{"formula": "B2 KI(110) slab", "case": "9.2 Å thick layer", "experimental value": "bulk KI (rocksalt, Fm-3m): band gap 6.2 eV", "xc": "DFT-r2SCAN", "calculated min. direct gap [eV]": 3.689}
{"formula": "hafnon (HfSiO4)", "case": "(110) surface plane, 9.4 Å thick layer", "xc": "HSE06@PBE", "calculated min. direct gap [eV]": 6.203}
{"formula": "CaHBr", "sg": "P4/nmm", "case": "freestanding sheet, 1L", "xc": "HSE06@PBE", "calculated min. direct gap [eV]": 5.569}
{"formula": "ordered In0.75Ga0.25Se0.75S0.25", "sg": "Pm", "xc": "PBEsol+D3(BJ)", "calculated min. direct gap [eV]": 0.298}
{"formula": "MoSeTe", "sg": "P-3m1", "case": "sheet, 2 layers", "xc": "HSE06@PBE", "calculated min. direct gap [eV]": 1.927}
{"formula": "zinc-blende Si0.5Ge0.5(110) slab", "sg": "F-43m", "case": "4.0 Å thick hydrogen-passivated film", "xc": "DFT-PBEsol", "calculated min. direct gap [eV]": 2.082}
{"formula": "In3Ga2P4As", "sg": "R3m", "case": "(11-20) surface, 6.2 Å film", "xc": "DFT-PBE", "calculated min. direct gap [eV]": 0.842}
{"formula": "ordered Mg0.25Zn0.75O", "sg": "Amm2", "experimental value": "Mg0.25Zn0.75O (alloy, P63mc): band gap 3.83 eV (film, optical absorption)", "xc": "DFT (LDA)", "calculated min. direct gap [eV]": 1.110}
{"formula": "ordered In0.5Ga0.5Se", "sg": "R3m", "case": "freestanding sheet, 1L", "xc": "DFT-HSE06", "calculated min. direct gap [eV]": 2.572}
{"formula": "ordered Mg0.5Zn0.5O", "case": "slab model of the (001) surface, approx. thickness: 9 Å, orientation: {100} (parent cubic basis)", "xc": "vdW-DF2", "calculated min. direct gap [eV]": 2.490}
{"formula": "MgCaS2(11-20) slab", "sg": "R-3m", "case": "7.7 Å thick layer", "xc": "DFT-PBE", "calculated min. direct gap [eV]": 2.303}
{"formula": "CuPt-ordered Ga0.5Al0.5As(11-20) slab", "sg": "R3m", "case": "18.0 Å thick layer", "xc": "HSE06@PBE", "calculated min. direct gap [eV]": 1.793}
{"formula": "InTe(110) slab", "sg": "C2/m", "case": "8.3 Å thick layer", "experimental value": "bulk InTe (I4/mcm): band gap 0.22 eV (polycrystal, optical absorption)", "xc": "DFT-PBE", "calculated min. direct gap [eV]": 0.850}
{"formula": "CdI2-type MgBr2", "experimental value": "band gap 8.2 eV", "xc": "HSE06@PBE", "calculated min. direct gap [eV]": 5.553}
{"formula": "SnHfS3", "sg": "Pnma", "case": "(010) surface, 5.5 Å film", "xc": "DFT-PBEsol", "calculated min. direct gap [eV]": 1.523}
{"formula": "CuLiClBr(11-20) slab", "sg": "P3m1", "case": "15.5 Å thick layer", "xc": "DFT-PBEsol", "calculated min. direct gap [eV]": 1.853}
{"formula": "Ag2Na3Cl5(010) slab", "sg": "Immm", "case": "5.5 Å thick layer", "xc": "PBE0+D3(BJ)", "calculated min. direct gap [eV]": 4.528}
{"formula": "ilmenite NbLiO3(10-11) slab", "case": "8.7 Å thick layer", "experimental value": "bulk NbLiO3 (R3c): smallest direct gap 4.0 eV (single crystal, 298 K, direct transition)", "xc": "HSE06@PBE", "calculated min. direct gap [eV]": 5.602}
{"formula": "FeC2N2Te2", "sg": "C2/m", "xc": "DFT (LDA)", "calculated min. direct gap [eV]": 0.628}
{"formula": "ordered PbS0.8Te0.2", "sg": "C2/m", "xc": "r²SCAN+rVV10", "calculated min. direct gap [eV]": 0.819}
{"formula": "GeSi2", "sg": "P-3m1", "xc": "DFT-PBEsol", "calculated min. direct gap [eV]": 1.130}
{"formula": "2H-WTe2", "case": "freestanding sheet, number of layers: 2", "xc": "DFT-HSE06", "calculated min. direct gap [eV]": 1.428}
{"formula": "InGa2Al2P5", "sg": "Imm2", "case": "(100) surface, 7.8 Å film", "xc": "SCAN", "calculated min. direct gap [eV]": 1.917}
{"formula": "BiNaSeTe(11-20) slab", "sg": "R3m", "case": "8.7 Å thick layer", "xc": "DFT-HSE06", "calculated min. direct gap [eV]": 2.102}